Simulation summary

Task: estimate the r2SCAN meta-GGA result for LaTh$_2$ (Immm, no. 71).
Answer: atomic volume 33.0 A^3/atom

Q: What does r2SCAN+rVV10 give for triclinic GaPSeS3 (P1)?
A: The atomic volume is 23.0 A^3/atom.

Task: estimate the DFT (PBEsol) result for AlNbW$_2$ (P4$_2$/mmc, no. 131).
Answer: atomic volume 15.7 A^3/atom

Task: estimate the r2SCAN meta-GGA result for Ca$_2$S$_3$Th (P$\bar{3}$m1, no. 164).
Answer: atomic volume 23.2 A^3/atom

Task: estimate the r2SCAN meta-GGA result for Be$_2$Hf (P6/mmm, no. 191).
Answer: atomic volume 13.1 A^3/atom

Task: estimate the r2SCAN meta-GGA result for LaLuMg2 (Fm-3m).
Answer: atomic volume 28.5 A^3/atom

Q: What does r2SCAN meta-GGA give for Lu$_2$PbPd$_2$ (P4/mbm, no. 127)?
A: The atomic volume is 21.3 A^3/atom.
Experimentally, Lu2PbPd2 (P4/mbm) has a volume of 21.07 Å³/atom (diffraction).

Task: estimate the r2SCAN+D4 result for HgF·H$_2$O (Cmmm, no. 65).
Answer: atomic volume 13.2 A^3/atom

Task: estimate the r2SCAN meta-GGA result for CdTi (P4/nmm, no. 129).
Answer: atomic volume 18.8 A^3/atom
In the lab, it shows a volume of 18.88 Å³/atom (diffraction).

Q: What does r2SCAN meta-GGA give for NaO$_5$PTi (P2$_1$/c, no. 14)?
A: The atomic volume is 11.3 A^3/atom.

Q: What does r2SCAN meta-GGA give for NiSb$_2$ (Pa$\bar{3}$, no. 205)?
A: The atomic volume is 20.6 A^3/atom.
In experiments on NiSb2 (Pnnm), the volume is 20.95 Å³/atom (diffraction).

Task: estimate the vdW-DF3-opt2 result for AgCl$_4$Cs$_2$ (I4/mmm, no. 139).
Answer: atomic volume 31.4 A^3/atom